Computed values

TaSnSe4 [#10], two-dimensional crystal, 2 layers
functional: r²SCAN+rVV10
cleavage energy Ecl: 0.3 J m-2

Zr3Si3N8 [#146], neutral native N interstitial, 28-atom cell
functional: DFT (r2SCAN)
remark: doubtful
net spin magnetisation per cell: 1 Bohr magnetons

3R graphite (C), two-dimensional crystal, 2 layers
functional: LDA (VWN)
remark: doubtful: it includes the strain energy of another functional's geometry
cleavage energy Ecl: 0.2 J m-2

ordered PdSi0.5Ge0.5 [#26]
functional: MACE-MPA-0 (machine-learned potential)
formation energy from the elements: -0.5 eV atom⁻¹

Ta, (001) film, about 13 Å thick, with In for the outermost Ta
functional: DFT-PBE
electron work function: 3.7 eV

ordered Sn0.75Si0.25C [#215]
functional: PET-OMat-S+D3(BJ) (machine-learned potential)
bulk modulus K: 149 GPa

GaAl5As6 [#8]
functional: DFT-PBE
a-axis length: 15.04 angstrom
lattice parameter b: 4.052 angstrom
unit-cell parameter c: 9.671 angstrom

CoNiGeSi [#26], (010) slab, 17.2 Å film
functional: SevenNet-l3i5 (machine-learned potential)
surface energy: 1.8 J m-2

ordered Sc0.75Al0.25N [#12], (010) slab, 7.7 Å film
functional: HSEsol
electron affinity (EA): 2.4 eV

α-SnO, two-dimensional crystal, 4 layers
functional: r²SCAN+D3(BJ)
electron affinity (EA): 3.9 eV
experimental value: SnO (P4/nmm): electron affinity = 3.8 eV (printed film about 4 nm thick, UPS)

NaLaO2 [I41/amd], (110) surface, 6.8 Å film
functional: PBE+D3
ionization potential (IP): 3.6 eV

Pb4SeSTe2 [#123]
functional: DFT-PBE
volume: 32 Å³/atom

T2-phase NaNbO3
functional: MACE-MPA-0+D3(BJ) (machine-learned potential)
formation energy from the elements: -2.6 eV atom⁻¹
experimental value: NaNbO3 (orthorhombic perovskite, Pbcm): formation enthalpy = -1299 kJ/mol (powder, 298 K, oxide melt solution calorimetry with thermochemical cycle)

Ta2O5 [Pmmn], (010) surface, 19.5 Å film
functional: HSE06@PBE
computed VBM–CBM gap: 2.8 eV
experimental value: bulk Ta2O5 (phase not stated): band gap = 3.9 eV

rock-salt LiCl, (110) slab, 9.0 Å film
functional: MS2
ionization potential (IP): 6.9 eV

SnGe4C [#156], neutral Ge-site vacancy (next to 4 Ge), 24-atom cell, from the pure elements
functional: DFT-PBE
formation energy: 0.2 eV